Computed values

optB88-vdW predicts that Hf2TiSe4Te2 (Cm) has a calculated energy gap of 0.00 eV. HLE17 predicts that the (110) facet of copper tin antimonide CuSnSb2 (I-42d) (film thickness 4.3 Å) has an E_vac − EF of 5.45 eV. MACE-MPA-0 (machine-learned potential) gives the Sr-Ca-Ga compound SrCa2Ga2 (P4/mbm) (remark: doubtful: it relaxed to a cell whose proportions differ from the given one's by over 8%) a lowest optical phonon frequency at Γ (imaginary shown as negative) of 51.00 1/cm. DFT (r2SCAN) gives a (10-10) film of YbZnPb (about 8 Å thick) (remark: 4f levels left out) a calculated energy gap of 0.00 eV. As measured, bulk ZrGe (Pnma) has a band gap of 0 eV (metallic, no gap). r²SCAN+D3(BJ) gives the (110) facet of FeB-type zirconium monogermanide (film thickness 5.1 Å) a calculated energy gap of 0.00 eV. DFT (r2SCAN) gives a neutral Rh interstitial in Zr3RhGa5 (P31m) (27-atom cell) a DOS within ~0.4 eV of EF of 0.362 states/eV per atom. DFT (LDA) predicts that a 2D slab of ordered ZrS1.75Se0.25 (Cm) (2-layer stack) has an effective mass of electrons of 0.43 m_e. Experimentally, undoped CuBS2 (I-42d) has a band gap of 3.61 eV (powder, UV-Vis diffuse reflectance). r²SCAN+rVV10 gives Pb_Cu in chalcopyrite CuBS2 (1 of 8 replaced) a calculated widest band gap in the vicinity of the Fermi level of 0.718 eV and a calculated gap between the highest occupied and lowest unoccupied levels of 0.000 eV. hybrid DFT (HSE06) predicts that a (100) film of FeCo2Pt (about 7 Å thick, with Mn for the outermost Fe) has an E_vac − EF of 4.26 eV. SevenNet-l3i5 (machine-learned potential) predicts that Ga_In^{×} (site 3 of 4) in indium gallium aluminum nitride In4GaAl2N7 (Cm) (vs. pure elements, 28 atoms/cell) has a defect formation enthalpy ΔHf of -1.07 eV. r²SCAN+D3(BJ) gives a sheet of ZrBrCl (R3m) (3 layers) a cleaving energy of 0.33 J/m2. DFT (r2SCAN) predicts that the (10-11) surface of RuRh (P-3m1) (9.0 Å film) has a DOS within ~0.2 eV of EF of 1.324 states/eV per atom. PET-OMat-S (machine-learned potential) gives La_i^{×} in LaAgOSe (P4/nmm) (vs. pure elements, 32 atoms/cell) a defect formation enthalpy ΔHf of 2.01 eV. vdW-DF-cx gives the (10-10) facet of Mg-Ag-In compound Mg2Ag3In (P-3m1) (film thickness 16.2 Å) (remark: doubtful: it includes the strain energy of another functional's geometry) a surface energy γ of 1.20 J/m2. hybrid DFT (HSE06) gives Ti_Cr in magnesium chromium vanadium sulfide MgCr3VS8 (R3m) (1 of 6 replaced) a calculated widest band gap in the vicinity of the Fermi level of 1.006 eV, a calculated gap between the highest occupied and lowest unoccupied levels of 1.006 eV, a net spin magnetic moment per cell of 16 Bohr magnetons and a maximum atom-resolved spin moment of 3.031 Bohr magnetons. HISS gives Se_Ga^{×} (next to 1 Ga, 1 S and 2 Se) in a sheet of ordered GaSe0.5S0.5 (supercell of 32 atoms) (remark: doubtful) an electron affinity (EA) of 4.81 eV.